At the LDA level, I at the Te position (site 1 of 3) in TiSn3S4Te4 [Cm] (sublattice concentration 1/8) (remark: doubtful: it includes the strain energy of another functional's geometry) shows a substitution energy of -1.1 eV.

In experiments on undoped MgB7 (Imma), the band gap is 1.9 eV (single crystal, UV-vis spectroscopy). According to HSE06, Y at the Mg position (12-fold site) in magnesium heptaboride [Imma] (sublattice concentration 1/4) has a calculated widest gap near the Fermi level of 1.022 eV and a calculated gap between filled and empty levels of 0.000 eV.

According to vdW-DF-cx, a (100) film of TiPt5 (about 10 Å thick, with Cu for the outermost Pt) has a density of states within about 0.2 eV of the Fermi level of 0.698 states/eV per atom.

According to PET-OMat-S (machine-learned potential), the In3AlN3P (010) surface [Cm] (t_film = 7.1 Å) has a surface energy of 0.9 J/m2.